Computed values

[PBE] ZnB4In [Pmmm]: calculated band gap = 0.00 eV
[PBEsol] ZrTaW2Si8 [C222], -2% uniaxial strain along [100]: calculated band gap = 0.00 eV
[HSE06] ilmenite-type zinc tin trioxide [R-3]: calculated band gap = 3.20 eV [expt.: band gap 3.7 eV (powder, optical absorption)]
[AM05] Al5RuW2 [P4/mmm]: calculated band gap = 0.00 eV
[HSE06] Bi2Te3 [R-3m]: calculated band gap = 0.55 eV [expt.: band gap 0.15 eV (300 K)]
[PBE] silver(I) orthoborate [R-3c]: calculated band gap = 0.94 eV
[PBE] GeSi5 [I-4m2], -2.25% biaxial strain in the (001) plane, other dimensions held: calculated band gap = 0.39 eV
[r2SCAN] CuScS2 [P3m1], under 6 GPa pressure: calculated band gap = 1.11 eV [expt.: CuScS2 (P3m1) at ambient pressure: band gap 1.8 eV (optical absorption)]